Computed values

When M'-type thulium tantalate is calculated with r²SCAN, the density is 9.68 g/cm³ and the energy above competing phases is -68 meV/atom.
We ran r²SCAN on trigonal Sc2ThN3 [P-3m1, No. 164] and found that its bulk modulus is 184 GPa.
We ran r2SCAN+rVV10 on NiGaSn [F-43m] and found that its magnetic moment is 0.00 μB per atom.
When a Pb-on-Bi substitution in alpha-bismuth niobate is calculated with r2SCAN, against HSE06's band edges, the defect's donor level, below the conduction-band bottom is 3.18 eV, the defect's acceptor level, above the valence-band top is 1.17 eV and the defect's deepest level, from the nearer band edge is 1.17 eV.
We ran r²SCAN on the (100) surface of PdGa6 [Cmcm] and found that its work function is 4.37 eV.
We ran GGA-PBEsol on the (221) surface of L12 TaRh3 [Pm-3m] and found that its surface energy is 3.01 J/m².
When tetragonal VBO4 [I-4, No. 82] is calculated with HSE, the calculated least direct gap is 4.63 eV, the density is 2.38 g/cm³ and the energy above competing phases is -8 meV/atom.
We ran the study of adsorption in HSE06+D4 (starting from r2SCAN's structures) on a (0 1 0) slab of monoclinic Ti5TaC3 [C2/m, No. 12] and found that its adsorption energy of H by HSE06+D4 is -1.35 eV, its adsorption energy of N by HSE06+D4 is -2.78 eV and its adsorption energy of H less that of N by HSE06+D4 is 1.43 eV.
When Cu on Mg's site in MgCd3S4 [P-43m] is calculated with r2SCAN+rVV10, against HSE06's band edges, the defect's donor level, below the conduction-band bottom is 2.22 eV, the defect's acceptor level, above the valence-band top is 1.32 eV and the defect's deepest level, from the nearer band edge is 1.32 eV.
We ran r²SCAN on MgHgSe2 [Pmn21] and found that its density is 5.73 g/cm³, its energy above competing phases is 16 meV/atom and its cohesive energy is 2.66 eV/atom.
When LiCaSb [Pnma] is calculated with HSE06 with spin-orbit coupling, the calculated band gap is 1.01 eV.
We ran HSE on BaPbOTe [C2/m] and found that its calculated band gap is 2.19 eV.
We ran r²SCAN on oxyvanite (trivanadium pentoxide) and found that its formation energy is -2.67 eV per atom. Experimentally, V3O5 (P2/c) has a formation enthalpy of -1933 kJ/mol (298 K).
When tetragonal MnPd5Si [P4/mmm, No. 123] is calculated with r²SCAN, the volume is 15.0 Å³ per atom.
We ran r²SCAN on orthorhombic BaZnGeS4 [I222, No. 23] and found that its calculated band gap is 2.72 eV.
When monoclinic strontium peroxide [C2/c, No. 15] is calculated with r2SCAN+rVV10, the volume is 14.6 Å³ per atom. Measurements on SrO2 (I4/mmm) find a volume of 13.76 Å³/atom (diffraction).